First-principles data

formula & space group & system & functional & remark & result & experiment \\
\hline
NaCd13 & Fm-3c & - & r²SCAN & - & density 7.51 g/cm³; energy above competing phases 6 meV/atom; cohesive energy 1.11 eV/atom; states at Fermi level 0.13 per eV per atom & - \\
calciotantite (CaTa$_{4}$O$_{11}$) & - & - & r2SCAN+U & - & theoretical band gap 4.09 eV & band gap 4.4 eV (powder) \\
BaZn2As2 & P-3m1 & temperature: 300 & Boltzmann equation in r2SCAN & - & mean lattice thermal conductivity at 300 K by the Boltzmann equation in r2SCAN 3.99 W/(m K); lattice thermal conductivity in its worst direction at 300 K by the Boltzmann equation in r2SCAN 2.95 W/(m K); ratio of the best direction's lattice thermal conductivity to the worst's at 300 K by the Boltzmann equation in r2SCAN 1.53; mean width of the phonons, as a share of their frequency, at 300 K by the Boltzmann equation in r2SCAN 2.31 %; share of the lattice thermal conductivity that is tunnelling between modes at 300 K by the Boltzmann equation in r2SCAN 2.98 % & - \\
CuAu$_{2}$TaTe$_{4}$(0 0 1) slab & #112 & - & r²SCAN & may be polar & surface energy 0.40 J/m² & - \\